According to DFT-PBEsol, hexagonal B₆Sc₂Ti (No. 191) has a volume of 9.3 Å³/atom.

In experiments on CaO (Fm-3m), the volume is 13.92 Å³/atom (300 K, diffraction). According to rigid-ion Morse (force field), calcium oxide has a volume of 13.6 Å³/atom.

At the r²SCAN+SOC level, TiNbWN3 (P-6) shows a volume of 10.2 Å³/atom.

At the PET-OMAD-S (machine-learned potential) level, tetragonal AlMo (No. 129) shows a volume of 15.0 Å³/atom.

According to PET-OMat-S (machine-learned potential), Zr2TiNb6 (Fmmm) has a volume of 19.2 Å³/atom.

According to DFT-r2SCAN, CrB-type yttrium monosilicide (No. 63) has a volume of 21.7 Å³/atom.

At the DFT-PBEsol level, monoclinic Cu₂GaTe₄Y (No. 10) shows a volume of 26.2 Å³/atom.

According to MACE-MPA-0 (machine-learned potential), tetragonal Ge₂S₈SiSn (No. 81) has a volume of 25.8 Å³/atom.

According to DFT-r2SCAN, orthorhombic Sc₃SeSiTe (No. 44) has a volume of 22.2 Å³/atom.

At the DFT (LDA) level, orthorhombic molybdenum triselenide (No. 62) (remark: doubtful: it relaxed to a cell whose proportions differ from the given one's by over 8%) shows a volume of 24.1 Å³/atom.

According to DFT-HSE06, La2OSeF2 (R-3m) has a volume of 18.4 Å³/atom.

At the HSE06+D3(BJ) level, hexagonal Mo₂S₈WZr (No. 187) shows a volume of 17.7 Å³/atom.

At the SCAN+rVV10 level, MoB3 (R-3m) (+1.6% biaxial strain in the (0001) plane) shows a volume of 9.3 Å³/atom.

At the DFT-r2SCAN level, orthorhombic AlNi₃Zn₂ (No. 65) shows a volume of 11.6 Å³/atom.

In the lab, SnTe (Fm-3m) shows a volume of 31.55 Å³/atom (diffraction). According to DFT (LDA), SnTe (P63mc) has a volume of 31.2 Å³/atom.

At the DFT-PBEsol level, rhombohedral Cl₆KPb₂Tl (No. 146) ((10-10) in-plane biaxial strain of +3%) shows a volume of 33.3 Å³/atom.

At the DFT-HSE06 level, rhombohedral Ag₂As₃CuSr₃ (No. 155) ((10-10) in-plane biaxial strain of -1%) shows a volume of 24.2 Å³/atom.

In experiments on unstrained AgAlS2 (P3m1), the volume is 18.14 Å³/atom (diffraction). According to DFT-r2SCAN, rhombohedral silver aluminum sulfide (No. 166) (-2.4% strain applied along the [1-100] axis) has a volume of 19.3 Å³/atom.

According to PET-MAD-S 1.6 (machine-learned potential), cubic RuTeTi (No. 216) has a volume of 19.0 Å³/atom.

In experiments on Au2Ti (I4/mmm), the volume is 16.74 Å³/atom (diffraction). At the DFT-PBEsol level, tetragonal Au₂Ti (No. 139) (remark: doubtful: it relaxed to a cell whose proportions differ from the given one's by over 8%) shows a volume of 16.4 Å³/atom.

At the PBEsol+D3(BJ) level, monoclinic Cl₆CsLi₄Rb (No. 12) shows a volume of 22.1 Å³/atom.

At the DFT-PBEsol level, tetragonal AlInS₄Zn (No. 82) ((100) in-plane biaxial strain of +3%) shows a volume of 22.7 Å³/atom.

According to r²SCAN+D3(BJ)-ATM, tetragonal K₅LiO₂Po (No. 123) has a volume of 28.8 Å³/atom.

According to rVV10, cubic helium (No. 223) (remark: doubtful: two programs disagree under rVV10) has a volume of 15.6 Å³/atom.